Simulation summary

crystal	symmetry	system	lab value	method	remark	result
Nb$_{4}$MoGe$_{3}$	No. 140	(101) face, 4.5 Å slab	-	r2SCAN	-	average nearest-neighbor distance 2.603 Å; geometric slab thickness excluding atomic radii 3.387 Å; min. internuclear distance 2.449 Å
Pt2B	P63/mmc	Cd substituting for Pt, 1 in 16	-	r2SCAN	-	a-axis lattice constant 2.962 Å; c-axis lattice parameter 10.31 Å; ⟨d$_{NN}$⟩ (dopant site, 3-fold coordination) 2.571 Å; atomic volume change ΔΩ/Ω$_{0}$ 2.080 %
TiCo$_{4}$Ge$_{6}$	No. 121	(001) face, 12.7 Å slab	-	r2SCAN	-	average nearest-neighbor distance 2.331 Å; geometric slab thickness excluding atomic radii 12.38 Å; min. internuclear distance 2.223 Å
LaNiIn	P-62m	-	-	r2SCAN	-	V/N 22.3 A^3/atom
orthorhombic CoSe$_{2}$	-	Al$_{Co}$ center, on 1 of 8 sublattice sites	-	PBEsol	-	near-Fermi-level density of states (DOS, window half-width ≈ 0.4 eV) 0.677 states/eV per atom
Ba$_{3}$CaO$_{4}$	No. 221	-	-	LDA	-	V/N 18.7 A^3/atom
Al$_{2}$AsSb	No. 166	neutral H$_{i}$ center, supercell size: 28 atoms	-	PBEsol	-	near-Fermi-level density of states (DOS, window half-width ≈ 0.4 eV) 0.331 states/eV per atom
Ti2Ru	Cmcm	neutral Ru vacancy, 36-atom cell	-	PBEsol	-	near-Fermi-level density of states (DOS, window half-width ≈ 0.4 eV) 0.870 states/eV per atom
Y2Pt2In	P4/mbm	(100) surface, 11.5 Å film	-	WC	doubtful	near-Fermi-level density of states (DOS, window half-width ≈ 0.2 eV) 0.574 states/eV per atom
Sr4SbBr5	C2/m	(010) surface, 4.6 Å film	-	HSE06	-	E$_{surf}$ 0.33 J/m^2
Na$_{10}$Pd$_{5}$S$_{9}$O	No. 1	middle impurity pair	-	OFR2	doubtful: it includes the strain energy of another functional's geometry	defect–defect interaction energy (negative if attractive) -0.017 eV
MgMn$_{2}$F$_{6}$	No. 148	-	-	HSE06	-	total magnetic moment per atom 1.11 μ_B/atom
antifluorite Mg$_{2}$C	-	Se$_{C}$ center, on 1 of 16 sublattice sites	-	r2SCAN	-	a-axis lattice constant 5.483 Å; ⟨d$_{NN}$⟩ (dopant site, 8-fold coordination) 2.629 Å; atomic volume change ΔΩ/Ω$_{0}$ 3.392 %
Pd8Au	I4/mmm	-	-	PBEsol	-	V/N 14.8 A^3/atom
MgZn$_{3}$SeTe$_{3}$	No. 8	(010) face, 4.3 Å slab	-	r2SCAN	-	E$_{vac}$ − E$_{VBM}$ 6.01 eV
Zr2Mo3Si4	P21/c	(010) surface, 10.1 Å film	-	HSE06	-	work function 3.60 eV
Au$_{5}$Ag	No. 123	Mg$_{Ag}$ center, on 1 of 4 sublattice sites	-	optPBE-vdW	-	near-Fermi-level density of states (DOS, window half-width ≈ 0.4 eV) 0.299 states/eV per atom
wolframite-type InTaO$_{4}$	-	Co$_{Ta}$ center, on 1 of 4 sublattice sites	-	HSE06	-	computed widest DOS gap near the Fermi level E$_{F}$ 2.088 eV; computed HOMO-LUMO energy gap ΔE$_{HL}$ 2.088 eV; net magnetic moment of the simulation cell (spin only) 2 μ_B; largest single-site spin moment (m$_{max}$) 0.673 μ_B
Ti$_{4}$HF$_{7}$	No. 215	-	-	PBEsol	doubtful	average electron effective mass 0.85 m_0
double perovskite LiLa$_{2}$RuO$_{6}$	-	-	ordered moment = 2.2 μB (for Ru, give or take 0.2, by neutron diffraction)	HSE06	not the ground state	computed widest DOS gap near the Fermi level E$_{F}$ 2.273 eV; computed HOMO-LUMO energy gap ΔE$_{HL}$ 2.273 eV; largest single-site spin moment (m$_{max}$) 1.833 μ_B
MoP$_{2}$	No. 36	Ag$_{Mo}$ center, 25% Ag-doped	-	HISS	-	near-Fermi-level density of states (DOS, window half-width ≈ 0.4 eV) 0.203 states/eV per atom
Hf$_{3}$TiMo$_{2}$C$_{4}$N$_{2}$	No. 5	-	-	r2SCAN	doubtful: the cell and its end members may not have kept one structure	ΔE$_{mix}$ vs. Imm2 Hf$_{2}$MoC$_{2}$N and Imm2 Ti$_{2}$MoC$_{2}$N 2.277 meV atom⁻¹
MnFeAl$_{2}$	No. 225	neutral Fe$_{Al}$ center, supercell size: 32 atoms	-	PBEsol	doubtful	net magnetic moment of the simulation cell (spin only) 22.52 μ_B
NaHS	R3m	(11-20) surface, 19.9 Å film	-	HSE06	-	computed energy gap 4.23 eV
Nb$_{6}$Zn$_{7}$	No. 166	W$_{Nb}$ center (15-fold site), on 1 of 24 sublattice sites	-	PBEsol	-	near-Fermi-level density of states (DOS, window half-width ≈ 0.4 eV) 0.654 states/eV per atom
Y$_{6}$RuRh$_{5}$	No. 65	(010) face, 21.5 Å slab	-	PBEsol	-	work function 3.66 eV
PdRhSe$_{3}$	No. 148	(10$\bar{1}$0) face, 3.7 Å slab	-	r2SCAN	-	E$_{vac}$ − E$_{VBM}$ 5.16 eV
Mo$_{2}$S$_{3}$Se	No. 160	neutral v$_{Mo}$ center (site 1 of 4), supercell size: 36 atoms	Mo2S3Se (alloy, P63/mmc): optical gap = 1.79 eV (1 layer, photoluminescence)	HSE06+D3(BJ)	-	computed widest DOS gap near the Fermi level E$_{F}$ 0.963 eV; computed HOMO-LUMO energy gap ΔE$_{HL}$ 0.963 eV
Ca$_{2}$LuSbO$_{6}$	No. 148	(11$\bar{2}$0) face, 11.4 Å slab	-	r2SCAN	-	E$_{surf}$ 1.35 J/m^2
YGa$_{3}$	No. 166	(0001) face, 9.2 Å slab	-	vdW-DF3-opt2	-	near-Fermi-level density of states (DOS, window half-width ≈ 0.2 eV) 0.723 states/eV per atom
LaPSe	No. 62	neutral v$_{La}$ center, supercell size: 24 atoms	-	HSE06	-	computed widest DOS gap near the Fermi level E$_{F}$ 0.305 eV; computed HOMO-LUMO energy gap ΔE$_{HL}$ 0.000 eV
Au	-	-	-	optB88-vdW	-	near-Fermi-level density of states (DOS, window half-width ≈ 0.4 eV) 0.282 states/eV per atom